Simulation summary

| formula | space group | system | experiment | functional | remark | result |
|---|---|---|---|---|---|---|
| Sn2Rh3V2As | Pbam, #55 | - | - | DFT (PBE) | - | mean atomic volume 16.0 A^3/atom |
| WTa | Cmmm, #65 | uniaxial strain ∥ [010]: -4.5% | - | EAM (force field) | without LO-TO splitting | highest Γ-point phonon frequency 192 cm-1 |
| D019 YAl3 | P63/mmc | -1.2% biaxial strain in the (0001) plane | - | DFT (PBEsol) | - | lowest optical-branch frequency at the BZ center (negative for an imaginary mode) 132.0 cm-1 |
| zinc metasilicate (ZnSiO3) | C2/m, #12 | - | - | DFT (PBE) | without LO-TO splitting | highest Γ-point phonon frequency 884 cm-1 |
| TlCuO2 | P4/mmm, #123 | optimized at 12 GPa from an initial P4/mmm cell | - | DFT (PBE) | - | mean atomic volume 12.2 A^3/atom |
| Sn3Na | Pm-3m, #221 | under uniaxial strain of +2.4% in the [001] direction, other dimensions fixed | - | DFT (PBE) | - | near-Fermi-level density of states (DOS, window half-width ≈ 0.2 eV) 0.440 states/eV per atom |
| cubic SrTiO3 | Pm-3m | on the lattice of BaTiO3 | unstrained SrTiO3 (Pm-3m): band gap 3.2 eV (bulk) | GW (G₀W₀@PBEsol) | - | calculated energy band gap 3.06 eV |
| fluorite-type nickel disilicide | - | -0.8% (110) biaxial strain | unstrained NiSi2 (Fm-3m): volume 13.17 Å³/atom (diffraction) | DFT (PBEsol) | - | mean atomic volume 13.0 A^3/atom |
| NaO | Immm | -2.4% biaxial strain in the (010) plane | unstrained NaO (P-62m): highest zone-centre phonon 793 cm⁻¹ (powder, Raman spectroscopy) | DFT (PBE) | without LO-TO splitting | highest Γ-point phonon frequency 831 cm-1 |
| AlGa2P3 | P3m1, #156 | - | - | DFT (PBE) | - | mean atomic volume 20.9 A^3/atom |
| silica (SiO2) | Ima2, #46 | +4.5% shear deformation between [001] and [100] | unstrained SiO2 (P42/mnm): optical gap 8.75 eV (single crystal, 290 K, optical absorption threshold) | HSE06@PBE | - | calculated lowest direct band-gap energy E_dir 7.578 eV |
| cubic perovskite NiTlF3 | Pm-3m, #221 | - | - | SevenNet-l3i5 (machine-learned potential) | - | highest Γ-point phonon frequency of the simulation cell 446.0 cm-1 |
| Zn3MgSSe3 | Pm, #6 | +1% (001) biaxial strain | - | DFT (r2SCAN) | - | direction-averaged hole mass mh (harmonic mean) 0.376 m_0; E_strained − E_unstrained 0.978 meV/atom; avg. in-plane stress (+ = tension) 0.709 GPa |
| Pt3Fe3TaSc | P-4m2, #115 | (001) biaxial strain, ε∥ = +2%, ε⊥ = 0 | - | AM05 | - | magnetic moment per atom 0.71 μ_B/atom |
| Fe2Sr2OS2F2 | I4/mmm, #139 | NSP calculation | - | PW91 | - | near-Fermi-level density of states (DOS, window half-width ≈ 0.2 eV) 1.119 states/eV per atom |
| AlGaIn2S6 | R3, #146 | - | - | MACE-MPA-0 (machine-learned potential) | - | stiffness matrix element C44 11.46 GPa; Poisson's ratio (Voigt–Reuss–Hill average) 0.390; longitudinal sound velocity vl (polycrystalline) 4.710 km/s; transverse elastic wave velocity in the polycrystal 1.998 km/s; Debye temperature from elastic constants 246.4 K |
| ordered Hf0.5Zr0.5O2 | P2_1/m, #11 | uniaxial strain ∥ [100]: +0.5% | - | DFT (PBEsol) | - | unit-cell parameter a 5.179 Å; b lattice parameter 3.568 Å; c 7.133 Å; ρ_calc 8.407 g/cm^3; average nearest-neighbor distance ⟨dNN⟩ 2.062 Å; minimum distance from Hf to its nearest neighbors 2.055 Å |
| L12 trinickel silicide | - | - | - | DFT (PBEsol) | - | mean atomic volume 10.4 A^3/atom |
| Ni2CaSr3O6 | Cm, #8 | - | - | PBE+U | - | formation energy per atom -2.36 eV/atom |
| BiAgSeTe | R3m, #160 | - | - | HSE06@PBE | - | calculated lowest direct band-gap energy E_dir 1.554 eV |
| ordered W0.25Mo0.75N | P2/m, #10 | - | - | r²SCAN+D3(BJ)-ATM | doubtful: it includes the strain energy of another functional's geometry | formation energy per atom -0.48 eV/atom |
| Pb4MgS3Se2 | Cm, #8 | +1.5% shear deformation between [001] and [010] | - | PET-OMAD-S (machine-learned potential) | - | E_strained − E_unstrained 0.730 meV/atom; shear stress τ 0.616 GPa |
| AlMo | Cmmm, #65 | - | - | DFT (r2SCAN) | - | maximum first-shell Al–neighbour separation r_max 3.279 Å |
| WTaS2Se2 | - | isolated sheet, uniaxial ΔL/L0 = -1.6% along the in-plane direction orthogonal to a shortest lattice vector | - | DFT (PBEsol) | - | near-Fermi-level density of states (DOS, window half-width ≈ 0.2 eV) 0.494 states/eV per atom; E_strained − E_unstrained 3.201 meV/atom; uniaxial membrane stress (negative in compression) -1.834 N/m |